Computed values

r2SCAN predicts that Ti2NbN3 [#71] ((010) biaxial strain, ε = -1%) has an a-axis lattice constant of 3.001 Å, a unit-cell edge length b of 4.319 Å, a length of lattice vector c of 9.059 Å, a ρ of 6.524 g/cc, a mean nearest-neighbour distance of 2.105 Å and a minimum distance from N to its nearest neighbors of 2.088 Å. MACE-MPA-0 (machine-learned potential) gives BaMgSn2O6 [#146] a VRH shear modulus G of 50.48 GPa, a Young's modulus (Voigt–Reuss–Hill average) of 131.4 GPa, a second-order elastic constant C11 of 234.8 GPa, a second-order elastic constant C12 of 95.18 GPa, a second-order elastic constant C13 of 53.27 GPa and a second-order elastic constant C33 of 156.6 GPa. When MnBr2 (P-3m1) is measured, the band gap is 4.4 eV (film, 1 layer, 1.7 K, scanning tunnelling spectroscopy). evGW0@r2SCAN predicts that MnBr2 [#12] has a computed energy gap of 6.66 eV. HSE06 predicts that NaBaAgHfS4 [#112] has a cell volume per atom of 26.0 Å3/atom. PBEsol gives V5Rh6Ni [#71] (-3% [100] uniaxial strain) a density of electronic states g(E) within roughly 0.4 eV on either side of the Fermi level of 1.007 states/eV per atom, a strain energy per atom of 6.587 meV atom⁻¹ and a uniaxial normal stress (compression negative) of -5.181 GPa. r2SCAN gives PdPt2SbTe [#11] a formation enthalpy of -0.29 eV/atom. PBEsol gives K2MnS2 [#72] (ε = +1.5% along [100], all other strain components zero) a net magnetization of 1.00 μB per atom. HSE06 gives delta-WC (+3% [11-20] uniaxial strain) a density of electronic states g(E) within roughly 0.2 eV on either side of the Fermi level of 0.092 states/eV per atom, a strain energy per atom of 19.19 meV atom⁻¹ and a uniaxial normal stress (compression negative) of 18.73 GPa. SevenNet-l3i5 (machine-learned potential) gives PrCoC2 [Cc] a formation enthalpy of -0.33 eV/atom. In the lab, InGaO3 (P63/mmc) shows a volume of 11.42 Å³/atom (diffraction). r2SCAN+D3(BJ) predicts that InGaO3 [#36] has a cell volume per atom of 12.3 Å3/atom. PET-OMat-S (machine-learned potential) predicts that Y8C2BiAs3 [#38] has a cell volume per atom of 24.2 Å3/atom. PBEsol gives Ti3Co3IrAl [#20] a density of electronic states g(E) within roughly 0.4 eV on either side of the Fermi level of 0.809 states/eV per atom, a DOS spin polarization near EF of 21.95 % and a maximum local spin moment of 0.949 Bohr magnetons. HSE06 gives SrAg2S2 [#141] (ε = +1.5% along [100], all other strain components zero) an electron effective mass m* of 0.28 m₀. BEEF-vdW predicts that Hf3PdCoAgAl3 [#174] has a density of electronic states g(E) within roughly 0.2 eV on either side of the Fermi level of 0.500 states/eV per atom. HSE06 gives Cs2Rb2KCuP2 [#166] a formation enthalpy of -0.23 eV/atom. r2SCAN predicts that ZrNbNi2Ge2 [#31] has a formation enthalpy of -0.68 eV/atom. revTPSS gives GaAl4AsSb4 [Imm2] (at 1 GPa) a reciprocal of the direction-averaged inverse hole effective mass of 0.177 m₀. mBJ gives Li8TeSe3O16 [#3] a median photon energy hν for optical transitions of 11.76 eV. LDA predicts that CO2 [#136] (remark: doubtful: it includes the strain energy of another functional's geometry) has a formation enthalpy of -1.41 eV/atom. PBEsol gives LaAsO4 [#88] an electron effective mass m* of 0.61 m₀. r2SCAN predicts that Ta3Os [#223] (-0.75% [110] uniaxial strain) has a ρ of 17.94 g/cc, a mean nearest-neighbour distance of 2.641 Å, a minimum distance from Ta to its nearest neighbors of 2.567 Å, a longest center-to-vertex distance in the Ta coordination polyhedron of 3.159 Å and an average Poisson strain of 0.249 %. MS-PBEl gives SrMgNiPdSi2 [#11] a density of electronic states g(E) within roughly 0.4 eV on either side of the Fermi level of 0.422 states/eV per atom. OFR2 gives K2AlF6 [#164] (under 5 GPa) a computed energy gap of 0.00 eV. PET-OMat-S (machine-learned potential) gives Os4Au5 [#139] a lowest q = 0 optical phonon frequency ν_opt (minus sign if imaginary) of 62.15 1/cm.